| Crystal | Symmetry | Case | Functional | Remark | Result | lab value |
|---|---|---|---|---|---|---|
| MgTiZn intermetallic | P4/nmm | - | r²SCAN | - | E_form -0.1 eV per atom | - |
| Zr2CAs | P63/mmc | - | rev-vdW-DF2 | - | volume 16 Å³ per atom | - |
| CoGa2S4 (cobalt thiogallate) | I-4 | - | LDA | - | calculated energy band gap 0.2 eV | - |
| Pd6Ag3AuSn2 intermetallic | Cm | - | PBEsol | - | electronic density of states near the Fermi level (within about 0.4 eV) 0.306 states/eV per atom; polycrystalline shear modulus in the Voigt-Reuss-Hill approximation 49.22 GPa; aggregate Young's modulus Y (VRH) 133.7 GPa; maximum phonon frequency at Γ (simulation cell) 202.0 cm⁻¹; enthalpy of mixing ΔH_mix from the Cmmm end members Pd3Ag2Sn and Pd3Au2Sn -3.747 meV/atom; Poisson's ratio (Voigt–Reuss–Hill average) 0.358 | - |
| Cr2Co intermetallic | Fd-3m | (111) biaxial strain, ε = -1% | r²SCAN | doubtful: the average over energy may be far from the value at the Fermi level itself, and can even change the other way | electronic density of states near the Fermi level (within about 0.2 eV) 0.919 states/eV per atom | - |
| RhCd2Zn3 | P4/mmm | - | HSE06 | - | volume 17 Å³ per atom | - |
| Y3GeTe2 | P-3m1 | - | WC | - | E_form -1.4 eV per atom | - |
| Na4H4TeS3 | Cm | - | DD-PBE0 | - | calculated direct band gap 2.299 eV | - |
| strontium zinc germanide Sr2Zn3Ge | Pmm2 | - | PBEsol | - | electronic density of states near the Fermi level (within about 0.2 eV) 0.548 states/eV per atom; polycrystalline shear modulus in the Voigt-Reuss-Hill approximation 27.00 GPa; aggregate Young's modulus Y (VRH) 67.49 GPa; free-carrier plasma energy averaged over all directions 3.999 eV; directionally averaged resistivity–mean free path product 18.07 10⁻¹⁶ Ω m²; Poisson's ratio (Voigt–Reuss–Hill average) 0.250 | - |
| sodium lead cadmium chloride Na2PbCdCl6 | R3 | - | HSE06 | - | calculated direct band gap 4.815 eV | - |
| LiBS2 (lithium metathioborate) | I-42d | - | HSE06 | - | E_form -0.9 eV per atom | - |
| cadmium mercury selenide Cd4HgSe5 | R3m | at 2 gigapascals | MACE-MPA-0+D3(BJ) (machine-learned potential) | - | volume 28 Å³ per atom | - |
| Mg6SSe5 | C2/m | - | SCAN+rVV10 | - | E_form -1.5 eV per atom | - |
| Ir4GeSi | P4mm | - | HSE06 | - | lowest ω_opt(Γ) (< 0 if imaginary) -100.5 cm⁻¹ | - |
| Pt2Cu2Al intermetallic | I4/mmm | - | r²SCAN | - | volume 13 Å³ per atom | - |
| PbSiGe2 | C2/m | [010] axis strained uniaxially by +1% | r²SCAN | - | lattice parameter a 13.96 Å; length of lattice vector b 4.187 Å; c-axis length 7.278 Å; density 6.027 g/cm3; average nearest-neighbor distance 2.487 Å; shortest center-to-vertex distance in the Si coordination polyhedron 2.394 Å | - |
| lithium strontium silver oxide LiSr2AgO4 | P4/mmm | [001] axis strained uniaxially by -1.5% | PBEsol | - | volume 13 Å³ per atom | - |
| HfSnS2Se2 | Cm | - | rVV10 | without LO-TO splitting | highest optical phonon frequency at Γ 301 cm⁻¹ | - |
| MgPb4S4Se | C2/m | - | HSE06 | - | S–neighbour distance averaged over the 6 closest atoms 2.928 Å | - |
| rubidium sodium indium fluoride Rb2NaInF6 | I4/m | - | revPBE0 | doubtful; without LO-TO splitting | highest optical phonon frequency at Γ 492 cm⁻¹ | - |
| yttrium scandium indium nitride YSc2InN4 | I4/mmm | - | GW (G0W0 from PBEsol) | - | calculated direct band gap 1.683 eV | - |
| L12 Pt3Mg | - | - | LAK | - | E_form -0.6 eV per atom | formation enthalpy = -178 kJ/mol (powder, 298 K, solution calorimetry in tin) |
| Mg2C3 | C2/m | +3.6% uniaxial strain along [001] | HSE06 | - | maximum distance from C to its first-shell neighbors 1.321 Å; average lateral strain -1.170 % | - |
| cesium erbium sulfide CsErS2 | R-3m | (0001) biaxial strain, ε = +2.4% | HSE06 | doubtful: the run may have ended in a false, metastable or unconverged electronic or spin state | maximum spin magnetic moment on a single atom 2.911 μB | - |